Simulation summary

PET-OMat-S (machine-learned potential) gives Sc₂HfGa₅ (space group I4mm, No. 107) a stiffness matrix element C44 of 16.77 GPa, a νH of 0.367, a vL (polycrystal) of 4.104 km/s, a polycrystalline transverse sound velocity of 1.882 km/s and a θD from the mean sound velocity of 239.6 K. PBEsol gives Ta₂CO (space group P-3m1, No. 164) a frequency of the lowest Γ-point optical mode (negative values denote imaginary frequencies) of 70.93 cm^-1, a phonon-limited basal-plane resistivity at room temperature of 35.73 micro-ohm cm, a c-axis resistivity due to electron-phonon scattering at room temperature of 244.7 micro-ohm cm, an electron-phonon coupling strength λ of 0.634 and an average distance an electron travels between collisions at room temperature of 3.540 nm. r2SCAN predicts that CdHgTe2 (space group P3m1) (remark: without LO-TO splitting) has a maximum zone-center phonon frequency (no LO-TO splitting) of 139 cm^-1. LDA gives Ta₂TiCN₂ (space group Ama2, No. 40) (remark: doubtful: it includes the strain energy of another functional's geometry) a formation energy from the elements of -1.33 eV atom⁻¹. r2SCAN predicts that InAl4As4Sb (space group I-4m2) (remark: without LO-TO splitting) has a maximum zone-center phonon frequency (no LO-TO splitting) of 373 cm^-1. r2SCAN predicts that AlBP₂ (space group P3m1, No. 156) (at 6 GPa) has a mean atomic volume of 15.2 Å³ per atom. PBEsol gives CsAg₂RhCl₆ (space group R-3, No. 148) a bulk modulus of 18 GPa. r2SCAN gives Sc₂CS (space group R-3m, No. 166) (on the lattice of Sc2NS) a DOS within ~0.2 eV of EF of 0.047 states/eV per atom. HSEsol gives Ca₂IrCdC (space group P4/mmm, No. 123) (on the lattice of Ca2IrAgC) a calculated energy gap of 0.00 eV. r2SCAN+rVV10 gives iron(IV) fluoride (FeF₄) (space group Cmmm, No. 65) (-0.75% uniaxial strain along [100]) (remark: not the ground state) a mean atomic volume of 12.1 Å³ per atom. r2SCAN gives theta-aluminum(III) oxide (-0.5% uniaxial strain along [010]) a longest Al–X distance (X = first-shell neighbor) of 1.993 Å and a mean transverse normal strain of 0.110 %. r2SCAN+rVV10 gives RuRhAl₂ (space group Fm-3m, No. 225) (on the lattice of RuNiAl2) a DOS within ~0.2 eV of EF of 0.240 states/eV per atom, a mean magnitude of the group velocity on the Fermi surface of 9.446 10⁵ m/s, an unscreened plasma energy averaged over polarisation directions of 6.795 eV and a bulk resistivity × MFP, directional mean of 10.45 10⁻¹⁶ Ω m². MACE-MPA-0 (machine-learned potential) predicts that ScZrTi₂Sb₂ (space group I4mm, No. 107) has a formation energy from the elements of -0.67 eV atom⁻¹. rev-vdW-DF2 predicts that hexagonal close-packed lutecium (+3% biaxial strain in the (11-20) plane) has a DOS within ~0.2 eV of EF of 1.788 states/eV per atom, a mean magnitude of the group velocity on the Fermi surface of 2.780 10⁵ m/s, a strain-induced change in total energy of 12.81 meV atom⁻¹ and a mean in-plane normal stress in the tension-positive convention of 2.985 GPa. PBEsol predicts that In7P2As3Sb2 (space group R3m) (remark: without LO-TO splitting) has a maximum zone-center phonon frequency (no LO-TO splitting) of 304 cm^-1. MACE-MPA-0 (machine-learned potential) predicts that MgCu₅ (space group Cmmm, No. 65) has a formation energy from the elements of -0.04 eV atom⁻¹. AM05 predicts that Li₂CsI₃ (space group P-4m2, No. 115) (at 4 GPa) has an εs of 5.3. PBEsol predicts that Ga₃AlPAs₃ (space group Pmm2, No. 25) (+3% biaxial strain in the (001) plane) (remark: doubtful: two programs disagree under PBEsol) has a mean high-frequency relative permittivity of 12.64 and an orientationally averaged refractive index in the long-wavelength limit of 3.555. PBEsol gives BaCdPH (space group P6₃mc, No. 186) an εs of 14.4. LDA predicts that AlSbSiS (space group P3m1) (remark: doubtful: it includes the strain energy of another functional's geometry) has a formation energy from the elements of -0.37 eV atom⁻¹. HSE06+D3(BJ) predicts that Sn₂Pt₂S₆TeSe (space group Cm, No. 8) has a calculated energy gap of 1.04 eV. Experiment gives unstrained NiSi (Pnma) a volume of 12.15 Å³/atom (diffraction). MS2 gives MnP-type NiSi (space group Pnma) (+2.25% uniaxial strain along [010]) a mean atomic volume of 11.8 Å³ per atom. Experimentally, unstrained CaF2 (fluorite, Fm-3m) has a smallest direct gap of 11.7 eV (single crystal, Γ15-Γ1 interband transition, above exciton peak, reflection spectra). CAM-B3LYP gives CaF2 (space group Fm-3m) (+1.5% uniaxial strain along [110], other dimensions held) a calculated minimum direct energy gap of 12.76 eV. HSE06 predicts that copper(I) tetrathiophosphate (Cu₃PS₄) (space group Pmn2₁, No. 31) (-0.8% biaxial strain in the (001) plane) has a calculated minimum direct energy gap of 2.470 eV. HSE06 predicts that indium orthophosphate (InPO₄) (space group I4₁/amd, No. 141) has a CBM effective mass of 0.37 m_e. EV93 predicts that Ga₂AlB₃N₂P₄ (space group Cm, No. 8) has an orientationally averaged effective hole mass (harmonic average) of 0.384 m_e. PBEsol gives EuAg₄Sb₂ (space group R-3m, No. 166) (remark: without LO-TO splitting) a maximum zone-center phonon frequency (no LO-TO splitting) of 154 cm^-1. PBEsol predicts that YScZn₂ (space group P4/mmm, No. 123) has a stiffness matrix element C13 of 57.54 GPa, a stiffness matrix element C33 of 113.9 GPa, a stiffness matrix element C44 of 53.34 GPa, an unscreened plasma energy averaged over polarisation directions of 3.546 eV, a Drude ħω_p (ab-plane component) of 3.959 eV and an ωp ∥ c of 2.524 eV. r2SCAN predicts that Sc₂ZrMg (space group Pmm2, No. 25) has a theoretical density of 3.597 g/cm^3, an average nearest-neighbor distance of 3.131 Å, a cell parameter a of 3.233 Å, a lattice parameter b of 4.539 Å, a cell parameter along the c axis of 6.464 Å and an average distance from the Mg site to its 12 nearest neighbors of 3.242 Å. HSE06 gives CdAg3 (space group P-6m2) a mean atomic volume of 18.5 Å³ per atom. HSE06 gives MgZn₃Se₂Te₂ (space group Pm, No. 6) an average distance from the Mg site to its 4 nearest neighbors of 2.642 Å. LDA gives LaCoAl6 (space group P4/mmm) a mean atomic volume of 17.8 Å³ per atom.